DFT (PBEsol) run on HfTaSi2 (Pmmm) finished: average DOS within approximately ±0.2 eV of the Fermi level = 0.502 states/eV per atom, average Fermi velocity = 5.912 10⁵ m/s
DFT (PBE) run on Ge3S4Se2, sheet (remark: doubtful) finished: VBM depth below vacuum = 5.6 eV
EAM (force field) run on Fe2Au3Ni3 (Pmmm) (remark: without LO-TO splitting) finished: highest Γ-point phonon frequency = 225 1/cm
LAK run on MoS2, two-dimensional structure, in-plane strain: +1%, biaxial finished: VBM depth below vacuum = 6.0 eV
DFT (PBE) run on SrCaTiO4 (I4mm), (001)-plane biaxial strain: -1% finished: average volume per atom = 13 A^3/atom
PET-MAD-S 1.6 (machine-learned potential) run on beta-tin-type InSb (I-4m2), (001)-plane biaxial strain: +0.8% finished: average volume per atom = 28 A^3/atom; vs observed: unstrained InSb (F-43m): volume = 33.98 Å³/atom (diffraction)
DFT (LDA) run on In4NAs3 (R3m), +2.4% biaxial strain in (10-10), no Poisson relaxation (remark: doubtful) finished: energy relative to the unstrained structure = 13.06 meV atom⁻¹
DFT (PBE) run on hexagonal Na3Sb (P63/mmc) finished: single-crystal elastic constant C33 = 46.39 GPa, single-crystal elastic constant C44 = 8.11 GPa, VRH Poisson's ratio = 0.244, isotropic aggregate VP = 3.666 km/s, transverse sound velocity vt of the polycrystalline aggregate = 2.132 km/s, Debye characteristic temperature from elastic data = 227.3 K
GFN1-xTB (tight binding) run on In5P2As3 (Imm2) (remark: without LO-TO splitting) finished: highest Γ-point phonon frequency = 337 1/cm
LDA+U run on Bi2FeAlO6 (R-3), (0001)-plane biaxial strain: -2% finished: average volume per atom = 11 A^3/atom
DFT (PBE) run on Ge3Si5C4 (Pm), P = 5 GPa finished: average volume per atom = 13 A^3/atom
DFT (PBE) run on MoWO5 (I4mm), P = 10 GPa finished: average DOS within approximately ±0.2 eV of the Fermi level = 0.398 states/eV per atom
PBE+D2 run on LiAsSe2 (C2/m) finished: ΔE (vs. Cc phase) = 13.31 meV atom⁻¹
MACE-MPA-0 (machine-learned potential) run on CuIn3 (C2/m) finished: average volume per atom = 23 A^3/atom
DFT (PBEsol) run on SnSi3C2Ge2 (Pmm2), (001)-plane biaxial strain: +1% finished: average DOS within approximately ±0.2 eV of the Fermi level = 0.217 states/eV per atom, energy relative to the unstrained structure = 1.872 meV atom⁻¹, mean biaxial stress (tension positive) = 1.806 GPa
revTPSS run on WMoSi (P3m1) (remark: doubtful: it includes the strain energy of another functional's geometry) finished: heat of formation = 0.1 eV atom⁻¹
DFT (r2SCAN) run on ilmenite-type MnGeO3, under uniaxial strain of -3.6% in the [0001] direction finished: magnetic moment per atom = 0.0 Bohr magnetons per atom
DFT (PBEsol) run on normal spinel MgIn2S4 finished: minimum optical phonon frequency ω_min at the Γ point (imaginary modes negative) = 47.36 1/cm
DFT (LDA) run on HfSnSe4, sheet finished: heat of formation = -0.7 eV atom⁻¹
GFN1-xTB (tight binding) run on Al6SbAs5 (P3m1) finished: average volume per atom = 22 A^3/atom
DFT (PBEsol) run on hcp Ti, under uniaxial strain of +1.5% in the [0001] direction finished: minimum optical phonon frequency ω_min at the Γ point (imaginary modes negative) = 125.2 1/cm
r2SCAN+D3(BJ) run on CdZn3Se4 (P-43m) finished: theoretical energy band gap = 1.6 eV; vs observed: CdZn3Se4 (alloy, F-43m): band gap = 2.46 eV (film, 15 K, photoluminescence)
DFT (PBEsol) run on WMoS4, two-dimensional structure, in-plane strain: -0.5%, biaxial finished: electron affinity (EA) = 4.1 eV
DFT (PBEsol) run on AgAsO3 (R3m) (remark: doubtful) finished: cell length c = 7.561 Å